formula; space group; case; experimental value; theory; remark; result
wurtzite GaSb; P63mc; (10-12) surface; -; r2SCAN meta-GGA; may be polar; surface energy γ 0.69 J m⁻²
ordered Mg0.8Zn0.2O; C2/m; -; -; harmonic phonons in HSE06 (as a correction to r2SCAN's); -; "HSE06 mean phonon frequency ⟨ω⟩ 373 cm⁻¹; HSE06 zero-point energy 69.4 meV atom⁻¹; minimum phonon frequency over cell-doubling q-points from HSE06 (negative values denote imaginary frequencies) 110 cm⁻¹; phonon ω_max (HSE06) 690 cm⁻¹; per-axis RMS thermal displacement of O atoms at 0 K from HSE06 0.0515 angstrom; HSE06 mean force constant of O 189 N/m"
Ho3GeSe2; Immm; -; -; linear response in r2SCAN; -; λ_ep 0.25
AcNaS2; R-3m; -; -; r2SCAN meta-GGA; -; "volumetric mass density 4.75 g/cc; E_hull (compound itself excluded from the hull) 8 meV atom⁻¹; cohesion energy 4.73 eV per atom"
CrSi2-type TaGe2; -; -; -; optB86b-vdW; -; heat of formation -0.25 eV per atom
ZnAl2Te4; I-4; temperature: 300, mass of: Al, mass: 69.7; -; Boltzmann equation in r2SCAN+rVV10, with Al's mass set to 69.7; -; "directionally averaged κ_L at room temperature from the r2SCAN phonon BTE with one element's mass altered 6.03 W m-1 K-1; largest principal value of the r2SCAN BTE lattice thermal conductivity tensor at room temperature with the mass of one element artificially altered 6.62 W m-1 K-1; r2SCAN BTE phonon thermal conductivity κ_ph in the direction of poorest heat conduction at room temperature, with one element assigned a different mass 5.74 W m-1 K-1; ratio of κ_ph along the most conductive direction to that along the least conductive at room temperature with one element assigned a different mass (Boltzmann transport, r²SCAN meta-GGA) 1.15; mean phonon thermal conductivity of the isotopically pure crystal at room temperature from the Boltzmann transport equation in r2SCAN, with the mass of one element altered 6.16 W m-1 K-1; average phonon linewidth-to-frequency ratio at room temperature from the r2SCAN Boltzmann transport equation with the mass of one element modified 0.80 %"
Fe2SrOS2; Pmmn; -; -; Meep, on r2SCAN with the gap of HSE06; -; "extinction ratio of the wire grid at 248 nm 19.4 dB; WGP transmittance at 248 nm 54 %"
InAg6Li3; P2_1/m; -; -; r2SCAN meta-GGA; -; heat of formation -0.14 eV per atom
Cu2CaO4; I4_1/a; -; -; r2SCAN+rVV10; -; heat of formation -1.55 eV per atom
SnCu2La2; P4/mbm; -; -; r2SCAN meta-GGA; -; "volumetric mass density 7.30 g/cc; E_hull (compound itself excluded from the hull) 69 meV atom⁻¹; cohesion energy 4.24 eV per atom; D(E_F) 0.55 per eV per atom"
Ta2Bi4O11; P-1; gap: HSE06, wavelength: 589, thickness: 500; -; an independent-particle absorption spectrum (r2SCAN, shifted to HSE06's gap); -; "calculated optical absorption edge minus bandgap 0.11 eV; refractive index at a wavelength of 589 nm 2.40; birefringence value (Δn) at λ = 589 nm 0.040"
moncheite (PtTe2); -; -; density 9.8 g/cm³ (CdI2 type, single crystal, slightly Pt-deficient, trace S, hydrostatic weighing); optB86b-vdW; -; "volumetric mass density 9.96 g/cc; E_hull (compound itself excluded from the hull) -72 meV atom⁻¹; D(E_F) 0.46 per eV per atom"
(110)-oriented Cu3SiSe4 surface; I-42m; -; -; r2SCAN meta-GGA; -; surface energy γ 0.49 J m⁻²
Dy2SrO4; Fd-3m; -; -; r2SCAN meta-GGA; -; average volume per atom 16.7 Å³ per atom
SnMgTl2Te4; I-42m; -; -; HSE06 hybrid DFT; -; calculated band-gap energy 0.95 eV
TiLaN2; Pmmn; -; -; r2SCAN meta-GGA; -; bulk modulus B_0 170 GPa
ZnPt2Ti3; Pmma; -; -; r2SCAN meta-GGA; -; bulk modulus B_0 171 GPa
(112)-oriented In4Ni2Mn surface; P4/mmm; -; -; r2SCAN meta-GGA; -; surface energy γ 0.98 J m⁻²
(100)-oriented Cd4Pt2Sr surface; P4_2/mnm; -; -; r2SCAN+rVV10; -; electron work function 2.96 eV
Ba10Bi4O3; I4/mmm; gap: HSE06; -; an index that was given by hand; with an index that was given by hand; "mask-induced best-focus difference between two pitches 10.1 nm; absorber thickness for OD = 3 at λ = 193 nm 127 nm; dense L/S contrast of the mask 98.0 %; thin-film refractive index (n) at λ = 193 nm 1.16; thin-film extinction coefficient (k) at λ = 193 nm 0.86"
GaAlCl4; P21/c; -; -; G0W0@r2SCAN (with r2SCAN's spin-orbit coupling added); -; "minimum vertical band gap from one-shot GW with spin-orbit coupling 7.45 eV; calculated energy difference between the lowest direct and fundamental quasiparticle gaps (G₀W₀ including spin–orbit coupling) 0.05 eV"
AlAg2BSe4; I-4; -; -; AMSET without the carriers' screening of phonons (r2SCAN's bands fitted to HSE06's, with spin-orbit coupling); -; "electron mobility at 600 K (AMSET) 117 cm2/V·s; thermoelectric power from AMSET for 10¹⁹ electrons/cm³ at 600 K -177 uV/K; μ_e (AMSET, 600 K, second-best axis) 110 cm2/V·s; Fröhlich scattering rate for electrons in the pristine material at 600 K 66.0 per ps; relative contribution of polar optical phonons to electron scattering in the pure crystal at 600 K 81 %; AMSET n-type conductivity at 600 K for n = 10¹⁹ cm⁻³ 146 S/cm"
thorite (ThSiO4); -; -; volume 13.45 Å³/atom (diffraction); r2SCAN meta-GGA; -; average volume per atom 13.5 Å³ per atom
Ni2BaP3; Cmcm; -; -; r2SCAN meta-GGA; -; heat of formation -0.83 eV per atom